AuBiCs<sub>2</sub> in Cmcm, no. 63, -1.5% biaxial strain parallel to (100) by r2SCAN => V/N 43.7 Å³/atom
AuLiTi in I4mm, no. 107, same cell size and shape as TiPdAu by PBEsol => magnetic moment 0.22 Bohr magnetons per atom
ScNbRuIn in P4mm by RPA@r2SCAN => heat of formation -0.34 eV/atom
NaO2Br in C2/c, same cell size and shape as NaO2Cl by v2-sregTM => hole conductivity effective mass (directional harmonic mean) 3.295 m0
Mo<sub>2</sub>V<sub>3</sub> in R-3m, no. 166, uniaxial [11-20] strain of +3% by PBEsol => D(E) averaged from about 0.2 eV below to about 0.2 eV above E<sub>F</sub> 0.938 states/eV per atom, E<sub>strain</sub> 5.201 meV/atom, uniaxial stress (+ tensile, − compressive) 3.594 GPa
InY<sub>4</sub>Zn<sub>3</sub> in R-3m, no. 166 by r2SCAN => V/N 23.7 Å³/atom
Hf<sub>2</sub>W<sub>7</sub> in P-3m1, no. 164 by PBEsol => heat of formation 0.00 eV/atom
Co<sub>2</sub>GePtSi in Amm2, no. 38 by r2SCAN => D(E) averaged from about 0.4 eV below to about 0.4 eV above E<sub>F</sub> 0.460 states/eV per atom, maximum local spin moment 1.444 μ_B
C<sub>6</sub>F<sub>8</sub>O<sub>4</sub> in P-1, no. 2, uniaxial [100] strain of -1.5% by HSE06+D3 => maximum first-shell bond length around oxygen 1.383 Å
cobalt diselenide in C2/m, no. 12 by rev-vdW-DF2 => V/N 17.5 Å³/atom; vs experimental value: CoSe2 (Pa-3): volume = 16.76 Å³/atom (diffraction)
Al<sub>2</sub>MgSe<sub>4</sub> in I-4, no. 82 by HSE06 => unit cell dimension a 8.165 Å, lattice constant b 10.73 Å, c-axis length 5.773 Å, ρ 3.659 g/cm^3, mean NN distance 2.422 Å
C<sub>5</sub>H<sub>10</sub>N<sub>2</sub>Te<sub>2</sub> in C2/c, no. 15, 6 GPa by r2SCAN+rVV10 => hole conductivity effective mass (directional harmonic mean) 0.709 m0
CuSbSeTe in R-3m, no. 166 by HSE06+D3(BJ) => calculated E<sub>gap</sub> 0.86 eV
C2Cl6Zn in P21/c, at 2 GPa by DSH => calculated E<sub>gap</sub> 6.24 eV
Ga<sub>4</sub>Mn in Im-3m, no. 229 by r2SCAN (remark: not the ground state) => V/N 17.1 Å³/atom
Al<sub>2</sub>B<sub>2</sub>BiInSb<sub>4</sub> in Imm2, no. 44 by AM05 => D(E) averaged from about 0.2 eV below to about 0.2 eV above E<sub>F</sub> 0.085 states/eV per atom
L12 Pt<sub>3</sub>Zr in Pm-3m, no. 221 by r2SCAN => heat of formation -1.11 eV/atom; vs experimental value: Pt3Zr (P63/mmc): formation enthalpy = -552 kJ/mol (298 K)
CoIr3 in I4/mmm by HISS => calculated E<sub>gap</sub> 0.00 eV
ScMnNi4 in F-43m by r2SCAN => heat of formation -0.39 eV/atom
AtLu<sub>3</sub>O<sub>4</sub> in P4/mmm, no. 123 by r2SCAN => Hill-averaged shear modulus G<sub>H</sub> 35.96 GPa, polycrystalline Young's modulus (Hill) 92.90 GPa, C<sub>11</sub> 209.0 GPa, C<sub>12</sub> 72.76 GPa, C<sub>13</sub> 23.09 GPa
SnPb9Si2 in P-4m2 by PET-OMAD-S (machine-learned potential) => Hill-averaged shear modulus G<sub>H</sub> 12.19 GPa, polycrystalline Young's modulus (Hill) 32.68 GPa, C<sub>11</sub> 50.27 GPa, C<sub>12</sub> 22.79 GPa, C<sub>13</sub> 29.07 GPa, C<sub>33</sub> 45.46 GPa
C<sub>16</sub>H<sub>6</sub>Cl<sub>2</sub>N<sub>4</sub> in P2<sub>1</sub>/c, no. 14, 1 GPa by rVV10 (remark: doubtful: the cell may not be fully relaxed) => hole conductivity effective mass (directional harmonic mean) 2.376 m0
tetragonal BaTiO3 in P4mm by LDA => CBM effective mass 0.56 m0; vs experimental value: electron mass = 6.5 m_e (n-type)
BiTh in R-3m, no. 166 by LDA => D(E) averaged from about 0.4 eV below to about 0.4 eV above E<sub>F</sub> 1.123 states/eV per atom